We ran DFT (LDA) on Mn substituting for Ru (site 2 of 2) in OsRu3B8 (Amm2) (1 in 9) and found that its lattice parameter along the a axis is 4.585 Å, its b lattice parameter is 5.657 Å, its c-axis lattice parameter is 7.982 Å, its average distance from the dopant site to its 8 nearest neighbors is 2.115 Å and its per-atom volume change ΔV/V0 is -1.177 %.

When Hg2SSe (P3m1, trigonal) is calculated with DFT-PBE, the lattice parameter along the a axis is 4.336 Å and the c-axis lattice parameter is 21.30 Å.

We ran DFT-PBEsol on the Sn(Co) defect in rhombohedral CoLaO3 (site fraction 1/8) and found that its lattice parameter along the a axis is 5.462 Å, its c-axis lattice parameter is 13.09 Å, its average distance from the dopant site to its 6 nearest neighbors is 2.035 Å and its per-atom volume change ΔV/V0 is 4.376 %.

We ran DFT (LDA) on Cu2GaAlSe4 (I-4) and found that its lattice parameter along the a axis is 5.507 Å and its c-axis lattice parameter is 10.93 Å.

We ran DFT-PBE on the indium aluminum arsenide In3AlAs4 (Pmm2, orthorhombic) and found that its lattice parameter along the a axis is 4.282 Å, its b lattice parameter is 8.581 Å and its c-axis lattice parameter is 6.053 Å.

When the Pb(Mo) defect (next to 4 Mo and 4 W) in WMo2 intermetallic (C2/m, monoclinic) (6.25% Pb doping) is calculated with DFT-r2SCAN, the lattice parameter along the a axis is 9.548 Å, the b lattice parameter is 4.490 Å, the c-axis lattice parameter is 5.499 Å, the average distance from the dopant site to its 8 nearest neighbors is 2.831 Å and the per-atom volume change ΔV/V0 is 1.764 %.

We ran DFT-PBEsol on the Ga(Si) defect in orthorhombic PtSi (Pnma, orthorhombic) (6.25% Ga doping) and found that its lattice parameter along the a axis is 5.573 Å, its b lattice parameter is 3.608 Å, its c-axis lattice parameter is 5.938 Å, its average distance from the dopant site to its 8 nearest neighbors is 2.648 Å and its per-atom volume change ΔV/V0 is 0.222 %.

In experiments on RuSi (P213), a = 4.701 Å (powder). We ran DFT-PBEsol on FeSi-type RuSi (P213) and found that its lattice parameter along the a axis is 4.688 Å.

Measurements on ThNi (Pnma) find a = 14.15, b = 4.31, c = 5.73 Å (diffraction, on the paper's own axes). We ran DFT-r2SCAN on ThNi intermetallic (Pnma, orthorhombic) and found that its lattice parameter along the a axis is 14.14 Å, its b lattice parameter is 4.248 Å and its c-axis lattice parameter is 5.728 Å.

We ran DFT-PBE on Ga substituting for Al (next to 4 As) in Al2PAs (R3m) (1 in 16) and found that its lattice parameter along the a axis is 3.973 Å, its c-axis lattice parameter is 38.91 Å, its average distance from the dopant site to its 4 nearest neighbors is 2.466 Å and its per-atom volume change ΔV/V0 is 0.055 %.

When the Sn(In) defect (6-fold site) in Ni2In3 intermetallic (P-3m1, trigonal) (site fraction 1/18) is calculated with DFT-PBE, the lattice parameter along the a axis is 4.427 Å, the c-axis lattice parameter is 5.382 Å, the average distance from the dopant site to its 6 nearest neighbors is 2.627 Å and the per-atom volume change ΔV/V0 is -0.018 %.

When Hg2Cd4S5Te (P1, triclinic) is calculated with DFT-PBE, the lattice parameter along the a axis is 4.292 Å, the b lattice parameter is 7.001 Å and the c-axis lattice parameter is 11.37 Å.

When InGaAs2 (P1) is calculated with DFT-PBEsol, the lattice parameter along the a axis is 4.154 Å, the b lattice parameter is 7.222 Å and the c-axis lattice parameter is 10.99 Å.

When the Al(Si) defect in β-Si3N4 (site fraction 1/12) is calculated with DFT-PBE, the lattice parameter along the a axis is 7.708 Å, the c-axis lattice parameter is 2.938 Å, the average distance from the dopant site to its 4 nearest neighbors is 1.842 Å and the per-atom volume change ΔV/V0 is 1.663 %.

Experiment gives VBiO4 (I41/amd) a = 7.303, c = 6.458 Å (dreyerite, zircon type) and a density of 6.25 g/cm³ (dreyerite, X-ray). We ran DFT-PBEsol on dreyerite (VBiO4) and found that its lattice parameter along the a axis is 7.303 Å, its c-axis lattice parameter is 6.412 Å, its ρ is 6.290 g/cm3, its mean nearest-neighbour (NN) spacing is 1.828 Å and its minimum nearest-neighbour distance is 1.717 Å.

We ran DFT-PBEsol on the Sn(Sb) defect in copper manganese antimonide CuMnSb (I-4m2, tetragonal) (site fraction 1/8) and found that its lattice parameter along the a axis is 4.250 Å, its c-axis lattice parameter is 5.898 Å, its average distance from the dopant site to its 4 nearest neighbors is 2.592 Å and its per-atom volume change ΔV/V0 is -0.381 %.

Experimentally, YN (Fm-3m) has a = 4.877 Å (NaCl type, 296 K) and a density of 5.87 g/cm³ (cubic). When rock-salt YN (Fm-3m, cubic) is calculated with DFT-r2SCAN, the lattice parameter along the a axis is 4.896 Å, the ρ is 5.823 g/cm3, the mean nearest-neighbour (NN) spacing is 2.448 Å and the average nearest-neighbor distance around Y (CN = 6) is 2.448 Å.

We ran PBE+D3(BJ) on the As(Se) defect in β-InSe (site fraction 1/16) and found that its lattice parameter along the a axis is 4.057 Å, its c-axis lattice parameter is 16.58 Å, its average distance from the dopant site to its 3 nearest neighbors is 2.601 Å and its per-atom volume change ΔV/V0 is -0.408 %.

When the Ti(Sb) defect (site 2 of 4) in Sb4S5Se (P1, triclinic) (site fraction 1/12) is calculated with PBE+D3(BJ), the lattice parameter along the a axis is 3.882 Å, the b lattice parameter is 6.766 Å, the c-axis lattice parameter is 9.317 Å, the average distance from the dopant site to its 6 nearest neighbors is 2.524 Å and the per-atom volume change ΔV/V0 is -1.195 %.

When the P(C) defect (site 1 of 6) in TaSi5C6 (P3m1, trigonal) (4.17% P doping) is calculated with DFT-r2SCAN, the lattice parameter along the a axis is 3.141 Å, the c-axis lattice parameter is 15.80 Å, the average distance from the dopant site to its 4 nearest neighbors is 2.180 Å and the per-atom volume change ΔV/V0 is 2.403 %.

When Zn substituting for B in In2BPAs2 (I-4m2) (1 in 5) is calculated with DFT-PBE, the lattice parameter along the a axis is 3.964 Å, the c-axis lattice parameter is 17.72 Å, the average distance from the dopant site to its 4 nearest neighbors is 2.576 Å and the per-atom volume change ΔV/V0 is 2.433 %.

Experiment gives Hf2Ga (I4/mcm) a = 6.69, c = 5.294 Å (diffraction). When Hf2Ga intermetallic (I4/mcm, tetragonal) is calculated with DFT-PBE, the lattice parameter along the a axis is 6.718 Å, the c-axis lattice parameter is 5.289 Å, the ρ is 11.87 g/cm3, the mean nearest-neighbour (NN) spacing is 2.793 Å and the minimum nearest-neighbour distance is 2.644 Å.

We ran DFT-PBEsol on the Cu(Mg) defect (site 2 of 2) in kotoite (Mg3B2O6) (site fraction 1/12) and found that its lattice parameter along the a axis is 4.484 Å, its b lattice parameter is 5.408 Å, its c-axis lattice parameter is 8.418 Å, its average distance from the dopant site to its 6 nearest neighbors is 2.110 Å and its per-atom volume change ΔV/V0 is 0.035 %.

When CdHgSSe (R3m) is calculated with DFT-PBE, the lattice parameter along the a axis is 4.318 Å, the c-axis lattice parameter is 21.11 Å, the ρ is 6.197 g/cm3, the mean nearest-neighbour (NN) spacing is 2.607 Å and the minimum nearest-neighbour distance is 2.570 Å.

We ran DFT-PBE on the scandium niobium silicide ScNbSi2 (Pmn2_1, orthorhombic) and found that its lattice parameter along the a axis is 3.687 Å, its b lattice parameter is 6.946 Å, its c-axis lattice parameter is 5.171 Å, its ρ is 4.866 g/cm3, its mean nearest-neighbour (NN) spacing is 2.541 Å and its minimum nearest-neighbour distance is 2.427 Å.

When the strontium titanium nickel antimonide SrTiNi2Sb2 (R3m, rhombohedral) is calculated with DFT-PBEsol, the lattice parameter along the a axis is 4.256 Å and the c-axis lattice parameter is 23.77 Å.

We ran DFT-PBE on RhCo intermetallic (P6_3/mmc, hexagonal) and found that its lattice parameter along the a axis is 2.657 Å, its c-axis lattice parameter is 8.407 Å, its ρ is 10.45 g/cm3, its mean nearest-neighbour (NN) spacing is 2.602 Å and its minimum nearest-neighbour distance is 2.602 Å.

When N substituting for C in Nb2CAl (R-3m) (1 in 7) is calculated with DFT-PBE, the lattice parameter along the a axis is 3.122 Å, the c-axis lattice parameter is 21.14 Å, the average distance from the dopant site to its 6 nearest neighbors is 2.166 Å and the per-atom volume change ΔV/V0 is -0.277 %.

We ran DFT-PBEsol on a film, in (111) orientation, of PdCd3 intermetallic (thickness: approx. 7 Å) and found that its lattice parameter along the a axis is 5.892 Å, its mean nearest-neighbour (NN) spacing is 2.855 Å and its thickness d from the bottommost to the topmost atom is 5.098 Å.

In the lab, CoAl (B2, Pm-3m) shows a density of 6.14 g/cm³ (from lattice parameters). We ran DFT-PBE on CoAl (R-3m) and found that its lattice parameter along the a axis is 2.711 Å, its c-axis lattice parameter is 11.67 Å, its ρ is 5.763 g/cm3, its mean nearest-neighbour (NN) spacing is 2.496 Å and its minimum nearest-neighbour distance is 2.496 Å.

When GeSi2C2Sn (P3m1, trigonal) is calculated with DFT-r2SCAN, the lattice parameter along the a axis is 3.500 Å and the c-axis lattice parameter is 17.61 Å.

We ran DFT-r2SCAN on Fe substituting for Ga (site 2 of 2) in In3Ga2AlN6 (P3m1) (1 in 6) and found that its lattice parameter along the a axis is 3.348 Å, its c-axis lattice parameter is 16.44 Å, its average distance from the dopant site to its 4 nearest neighbors is 2.012 Å and its per-atom volume change ΔV/V0 is 0.189 %.